First-principles data

| compound | space group | case | observed | functional | remark | result |
|---|---|---|---|---|---|---|
| HfGe2TiO8 | C2/m | -1% biaxial strain in the (010) plane | - | GLLB-SC | - | directionally averaged hole effective mass (harmonic mean) 1.898 m_e |
| Ca$_4$CCl$_4$ | I4/mmm | - | - | PET-MAD-S 1.6+D3(BJ) (machine-learned potential) | - | ΔH$_f$ -1.86 eV/atom |
| Mg3Y2As4 | P-43m | +1.5% biaxial strain in the (001) plane, other dimensions held | - | LDA | - | calculated minimum vertical band gap 1.623 eV |
| VHfS$_2$Se$_2$ | - | 2D slab, +0.5% biaxial strain in its plane | - | PBEsol | - | magnetic moment 0.18 μB/atom |
| BaSc$_2$B$_2$O$_7$ | R32 | - | - | r2SCAN+rVV10 | - | conduction-band effective mass 0.64 m_e |
| B2 WMo | Pm$\bar{3}$m | - | - | PBE | - | V/N 15.9 Å^3/atom |
| Cu2O | Pn-3m | +6.75% shear strain between [001] and [110] | - | PBEsol | - | ⟨d$_{NN}$⟩ 1.830 Å; smallest first-neighbour distance of copper 1.828 Å; maximum distance from Cu to its first-shell neighbors 1.835 Å |
| Cu$_2$NiSn intermetallic | Pm | - | - | MACE-MPA-0 (machine-learned potential) | without LO-TO splitting | highest optical phonon frequency at Γ 209 cm⁻¹ |
| HfZr$_2$SnS$_8$ (hafnium zirconium tin sulfide) | I$\bar{4}$ | at 1 GPa | - | HSE06@PBE | - | calculated band gap 1.90 eV |
| silicon(IV) oxide (SiO$_2$) | P3$_1$21 | at 5 GPa | SiO2 (P42/mnm) at ambient pressure: optical gap 8.75 eV (single crystal, 290 K, optical absorption threshold) | PBEsol0 | - | calculated minimum vertical band gap 8.628 eV |
| BaAl$_2$ intermetallic | Fd$\bar{3}$m | - | - | vdW-DF-cx | - | bulk modulus 46 GPa |
| Ge$_2$BiSbTe$_5$ | R3m | -1.5% biaxial strain in the (0001) plane | - | rev-vdW-DF2 | - | V/N 30.7 Å^3/atom |
| SnSiTe | P4/nmm | - | - | LDA | - | electronic density of states near the Fermi level (within about 0.2 eV) 0.431 states/eV per atom |
| Au2PbCO | Amm2 | - | - | MACE-MPA-0 (machine-learned potential) | doubtful: it relaxed to a cell whose proportions differ from the given one's by over 8% | lowest zone-center optical phonon frequency (negative if imaginary) -853.9 cm⁻¹ |
| Zr2CTl | P63/mmc | on the lattice of Zr2CSn | - | PBEsol | - | ⟨d$_{NN}$⟩ 2.483 Å; ⟨d⟩ from the Tl site to its 12 NNs 3.221 Å |
| Al$_3$P$_2$As | P3m1 | -2.4% biaxial strain in the (0001) plane | - | PBE+D3(BJ) | - | calculated band gap 1.10 eV |
| L10 NiPt | P4/mmm | spins alternating (110) planes | Ni0.5Pt0.5 (alloy, Fm-3m): ordered moment 0.28 μB (for Ni, magnetic diffuse neutron scattering) | PBEsol | - | electronic density of states near the Fermi level (within about 0.4 eV) 1.727 states/eV per atom; largest local magnetic moment (spin contribution) 0.000 μB; total energy relative to the FM-initialised calculation 13.99 meV per Ni atom |
| CsNaPdI2Br4 | I-4m2 | - | - | r2SCAN+D3(BJ)-ATM | - | V/N 33.9 Å^3/atom |
| Nb$_2$CN | R$\bar{3}$m | - | - | r2SCAN | - | lowest zone-center optical phonon frequency (negative if imaginary) 164.8 cm⁻¹ |
| Sc$_3$Al$_2$N$_5$ (scandium aluminum nitride) | Immm | +1.5% shear strain between [100] and [001] | - | PET-OMat-S (machine-learned potential) | - | E$_{strained}$ − E$_{unstrained}$ 0.700 meV/atom; shear stress σ$_s$ 1.450 GPa |
| AuSe$_2$NbO$_7$ | Cmcm | - | - | r2SCAN+D3(BJ) | - | crystal density 6.084 g/cc; ⟨d$_{NN}$⟩ 1.818 Å; a 10.40 Å; b lattice parameter 8.062 Å; unit cell dimension c 7.289 Å; ⟨d⟩ from the Au site to its 4 NNs 2.400 Å |
| HfZrTi$_2$Se$_8$ (hafnium zirconium titanium selenide) | Pmm2 | +1% biaxial strain in the (001) plane | - | GFN1-xTB (tight binding) | doubtful: the average over energy may be far from the value at the Fermi level itself, and can even change the other way | electronic density of states near the Fermi level (within about 0.4 eV) 0.946 states/eV per atom |
| Cs₂LiSbI₆ | Fm-3m | biaxial ε∥ = -0.75%, (001) plane | - | SevenNet-0 (machine-learned potential) | - | V/N 44.4 Å^3/atom |
| Zr$_2$TaN$_3$ (zirconium tantalum nitride) | P$\bar{3}$m1 | - | - | PET-OMat-S (machine-learned potential) | - | V/N 11.6 Å^3/atom |
| In2AlAs3 | I-4m2 | - | - | PET-OMat-S (machine-learned potential) | - | ΔH$_f$ -0.30 eV/atom |
| tungsten(IV) telluride (WTe$_2$) | - | 2D slab | - | PET-OMAD-S (machine-learned potential) | - | mean in-plane stiffness (2D Young's modulus) 89.71 N/m |
| YOCl | P4/nmm | on the lattice of CeOCl | - | PBE | - | calculated minimum vertical band gap 4.797 eV |
| La$_3$Ti$_2$N$_3$O$_4$ | I$\bar{4}$m2 | -1% uniaxial strain along [001] | - | PBEsol | - | directionally averaged hole effective mass (harmonic mean) 0.536 m_e; E$_{strained}$ − E$_{unstrained}$ 0.940 meV/atom; longitudinal stress in uniaxial tension (+) or compression (−) -2.215 GPa |
| Ti3VB4 | Pm | - | - | PBE | - | ΔH$_f$ -0.83 eV/atom |
| ZrCd$_2$ intermetallic | I4/mmm | -1.5% biaxial strain in the (001) plane | - | PET-OMAD-S (machine-learned potential) | - | lowest zone-center optical phonon frequency (negative if imaginary) 99.51 cm⁻¹ |
| bcc molybdenum | - | - | volume 15.57 Å³/atom (diffraction) | PBE | - | V/N 15.8 Å^3/atom |
| indium(II) sulfide (InS) | - | 2D slab, -0.75% uniaxial strain in its plane, at right angles to a shortest lattice vector | - | HSE06@PBE | - | EA 4.41 eV |